1. C₂FeN₂S₂ (C2/m), +1.5% uniaxial strain along [100]: DFT (r2SCAN) (remark: not the ground state) maximum local spin moment 3.402 Bohr magnetons; vs experiment: unstrained C2FeN2S2 (C2/m): ordered moment = 4.95 μB (for Fe, 10 K, neutron powder diffraction)
2. CaFeOS (Cmc2₁), on the lattice of CaCoOS: hybrid DFT (HSE06) maximum local spin moment 3.254 Bohr magnetons